First-principles data

Experimentally, KMnF3 (Pm-3m) has a volume of 14.65 Å³/atom (293 K, diffraction).
Task: estimate the PBEsol result for KMnF3 (potassium manganese fluoride) in I4/mcm (remark: not the ground state).
Answer: volume 14.5 Å³/atom